First-principles data

formula & symmetry & case & functional & result & experiment \\
\hline
SrMnSb$_{2}$ & P4/nmm & -0.75% biaxial strain in the (001) plane & HISS & maximum atom-resolved spin moment 4.532 μ_B & unstrained SrMnSb2 (orthorhombic Pnma): ordered moment 3.8 μB (for Mn, neutron diffraction) \\
SrYMg$_{4}$Pd$_{2}$ & Amm2 & - & MACE-MPA-0 (machine-learned potential) & ΔH$_{f}$ -0.5 eV/atom & - \\
Cs$_{2}$NaIrCl$_{6}$ & Fm$\bar{3}$m & - & HSE06 & electron band mass 0.64 m_e & - \\
Ba3GeAlSn2 & Imm2 & - & PET-MAD-S 1.6 (machine-learned potential) & lowest q = 0 optical phonon frequency ν$_{opt}$ (minus sign if imaginary) 34.19 1/cm & - \\